DFT results

## Au2MgSnTe4 (I-42m), at a pressure of 1 GPa
DFT-PBEsol results
mean atomic volume: 31.6 Å3/atom

## ordered In0.5Ga0.5N (Pmc2_1)
DFT-PBEsol results
mean atomic volume: 13.3 Å3/atom

## Ga4Al3As7 (R3m), ordered, space group R3m, 43% unlike pairs
PET-MAD-S 1.6+D3(BJ) (machine-learned potential) results
mean atomic volume: 22.5 Å3/atom

## ordered Ge0.5Sn2.5N4 (Pm)
PET-OMAD-S+D3(BJ) (machine-learned potential) results
mean atomic volume: 15.1 Å3/atom

## Ga4Al2PAs5 (Cm), ε_biax = +1.5% in the (100) plane
PET-OMat-S (machine-learned potential) results
mean atomic volume: 23.8 Å3/atom

## NaYbS2 (R-3m), +1% uniaxial strain along [0001]
SevenNet-0+D3(BJ) (machine-learned potential) results
mean atomic volume: 22.0 Å3/atom
measured: unstrained NaYbS2 (R-3m): volume = 21.68 Å³/atom (293 K, diffraction)

## CdZnTe2 (P63mc)
Stillinger-Weber (force field) results
mean atomic volume: 31.0 Å3/atom

## MgZn (Fd-3m)
PET-OMat-S (machine-learned potential) results
mean atomic volume: 18.0 Å3/atom